CsHg2AlTe4 (space group P3121), (10-12) surface / r2SCAN / surface formation energy: 0.20 J/m²
Ti3Mo3Si2 (space group R32, No. 155) / r2SCAN / shear modulus G: 101 GPa / E: 258 GPa
thallium bismuth sulfide (space group R-3m, No. 166) / optB86b-vdW / magnetization M: 0.00 μ_B/atom
SnGeSi2 (space group Pna21) / HSE06 / calculated bandgap: 0.90 eV
Ra2ZrTiO6(110) surface (space group Fm-3m, No. 225) / r2SCAN / surface formation energy: 1.17 J/m²
Pd4BH2 (space group Cmmm, No. 65) / r2SCAN / incompressibility: 167 GPa
V4CrC4(130) surface (space group I4/m, No. 87) / r2SCAN / surface formation energy: 2.06 J/m²
NiAl2 (space group Fm-3m, No. 225) / r2SCAN / logarithmic average phonon frequency ω_log in r2SCAN: 24.0 meV / electron–phonon coupling constant times mean square phonon energy in r2SCAN: 267 meV²
Hf2V3Si (space group P63/mmc) / r2SCAN / average volume per atom: 16.4 Å3/atom
Pd4CuH2 (space group I4/m, No. 87) / r2SCAN / shear modulus G: 33 GPa / E: 93 GPa
V4W5O25 (space group I-4, No. 82) / r2SCAN+U / average volume per atom: 12.5 Å3/atom
Cs5GeAs3 (space group Pnma) / HSE06 / calculated bandgap: 1.27 eV
nitrosonium hexafluoroarsenate (space group P1, No. 1) / HSE06 / calculated bandgap: 5.11 eV
zinc-blende GaP (space group F-43m), bands: hse06, direction: fastest, kelvin: 300, field: 100, length: 50 / ensemble Monte Carlo (on r2SCAN's valleys corrected by HSE06) / electron drift mobility in the field direction from Monte Carlo simulation: 370 cm2/V·s
Na6BeO4 (space group P63mc, No. 186) / r2SCAN / average volume per atom: 11.6 Å3/atom
Ca2Pd2Zn (space group Immm, No. 71), spin-orbit: if heavy / r2SCAN / r2SCAN square-wire resistivity ρ (w = 8 nm, T = 300 K, any SOC correction included): 14.1 uOhm cm
K2Na2ZnAs2(0001) surface (space group R-3m, No. 166) / r2SCAN+rVV10 / surface formation energy: 0.29 J/m²
YCo3O6 (space group Pnma, No. 62) / r2SCAN / ρ: 6.29 g/cm3 / energy relative to competing phases: 17 meV atom⁻¹ / cohesive energy: 5.49 eV atom⁻¹
ScMoC2 (space group R-3m) / r2SCAN / average volume per atom: 11.1 Å3/atom
aluminium vanadate (space group C2/m, No. 12) / r2SCAN / heat of formation: -2.86 eV atom⁻¹
Zn2InPN4 (space group Pmn21, No. 31) / r2SCAN / ρ: 6.00 g/cm3 / energy relative to competing phases: -23 meV atom⁻¹ / cohesive energy: 3.94 eV atom⁻¹
CdZnInOF5 (space group Pna21, No. 33) / r2SCAN+rVV10 / ρ: 5.85 g/cm3 / energy relative to competing phases: 53 meV atom⁻¹ / cohesive energy: 3.89 eV atom⁻¹
Ag3Sn2Si3P6 (space group I-43m), (110) surface / r2SCAN+rVV10 / surface formation energy: 1.15 J/m²
LiGaTiGeO6 (space group Cm, No. 8) / DD-r2SCANH with spin-orbit coupling / calculated bandgap: 5.12 eV
Gd2CuTiO6 (space group P21/m), transition: Néel / r2SCAN+U linear response / linear-response Curie–Weiss temperature ΘCW: -5 K
calcium titanate (space group R3c, No. 161) / r2SCAN / average volume per atom: 11.3 Å3/atom [experiment: CaTiO3 (Pnma): volume 11.18 Å³/atom (diffraction)]
CdBe4Se5 (space group I-4m2, No. 119) / HSE06 / calculated bandgap: 3.27 eV
Hf3V4O16 (space group C2, No. 5), non-spin-polarized / r2SCAN+U / average volume per atom: 11.0 Å3/atom
B20 NiSi (space group P213) / linear response in r2SCAN / electron-phonon interaction constant λ: 0.24
Ca3MgB8O16 (space group P21, No. 4) / r2SCAN / heat of formation: -2.85 eV atom⁻¹
Na3CuH4 (space group I-42m, No. 121) / HSE06 / magnetization M: 0.00 μ_B/atom
sphalerite zinc telluride, temperature: 300 / r2SCAN / c-axis lattice thermal conductivity at 300 K from the Boltzmann transport equation with r2SCAN: 19.07 W/m-K / increase in κL from natural abundance to isotopically pure at 300 K in r2SCAN: 4.3 % [experiment: thermal conductivity 0.18 W/(cm K) (cubic, 300 K)]